crystal	symmetry	case	measured	method	remark	heat of formation [eV/atom]
CaNi2Sb2	I4/mmm	-	-	r2SCAN meta-GGA	-	-0.53
trigonal In3Pd2	P-3m1, No. 164	-	formation enthalpy = -285 kJ/mol, or -0.5908 eV/atom (300 K, high-temperature direct drop calorimetry)	DFT (PBEsol)	-	-0.50
rhombohedral Tl2Ta3S6	R32, No. 155	-	-	PET-MAD-S 1.6 (machine-learned potential)	-	-1.15
monoclinic Zn3SeTe2	Cc, No. 9	-	-	r2SCAN meta-GGA	-	-0.65
triclinic C6H12S2	P-1, No. 2	-	-	r2SCAN meta-GGA	doubtful: it includes the strain energy of another functional's geometry	-0.16
tetragonal Ga4Fe2Sc	I4/mmm, No. 139	-	-	MACE-MPA-0 (machine-learned potential)	-	-0.31
monoclinic Ni4CuCo3	P2/m, No. 10	-	-	HSE06 hybrid DFT	doubtful: it includes the strain energy of another functional's geometry	-0.02
rhombohedral SnLa2CaO6	R-3, No. 148	-	-	HSE06 hybrid DFT	-	-2.96
tetragonal Ru4Cr	I4/m, No. 87	-	-	DFT-LDA	doubtful: it includes the strain energy of another functional's geometry	0.14
triclinic Sn2Hg3Rb2S8	P-1, No. 2	-	-	DFT (PBEsol)	-	-0.54
rhombohedral Al3Cu3Ru	R3m, No. 160	-	-	HSE06 hybrid DFT	-	-0.19
monoclinic Ga2AgS3Br	Cm, No. 8	-	-	DFT (PBEsol)	-	-0.63
CdZn2S3	P3m1	-	-	MACE-MPA-0 (machine-learned potential)	-	-0.73
tetragonal ScMg2O4	I4/mmm, No. 139	-	-	r2SCAN meta-GGA	-	-2.42
tetragonal Ga6ScY	P4/mmm, No. 123	-	-	DFT (PBEsol)	-	-0.56
TaMn4Al3	P4/mmm	-	-	PET-OMat-S (machine-learned potential)	-	-0.27
tetragonal Co2RhTa	P4/mmm, No. 123	-	-	r2SCAN meta-GGA	-	-0.24
triclinic ordered Ba0.5Sr0.5HBr2	P1, No. 1	P1-ordered, unlike-pair fraction 50%	-	rMS-RPBEl	doubtful: it includes the strain energy of another functional's geometry	-1.62
orthorhombic Bi2FePdSr	F222, No. 22	-	-	PET-OMat-S (machine-learned potential)	-	-0.20
InAlPSb	P-4m2	-	-	WC	-	-0.19
hexagonal Bi2CuZr6	P-62m, No. 189	-	-	SevenNet-0 (machine-learned potential)	-	-0.28
trigonal Al2Au2Ni2TaZr	P3m1, No. 156	-	-	MS-PBEl	-	-0.53
monoclinic Sn2Eu3Se2Te3	C2/m, No. 12	-	-	DFT (PBEsol)	-	-1.23
PdAg6Au2In3	P3m1	-	-	MACE-MPA-0 (machine-learned potential)	-	-0.08
monoclinic VWS4	Cm, No. 8	-	-	rev-vdW-DF2	-	-1.00
trigonal Pt3NbSe6Te2	P3m1, No. 156	-	-	r2SCAN+rVV10	doubtful: it includes the strain energy of another functional's geometry	-0.52
VTaGe	I4/mmm	-	-	r2SCAN meta-GGA	-	-0.15
tetragonal cesium hexachlorostannate	I4/mmm, No. 139	P21/c starting geometry	-	PET-MAD-S 1.6 (machine-learned potential)	-	-1.81
tetragonal NbZrC2	P4/mmm, No. 123	-	-	DFT (PBEsol)	-	-0.78
trigonal InCu2Ni2Pd	P3m1, No. 156	-	-	RPA@r2SCAN	doubtful: it includes the strain energy of another functional's geometry	-0.07
hexagonal Ga4ScZr	P6/mmm, No. 191	-	-	BEEF-vdW	-	-0.47
tetragonal TaZr5Si4	P4/m, No. 83	-	-	mBEEF	doubtful: it includes the strain energy of another functional's geometry	-0.83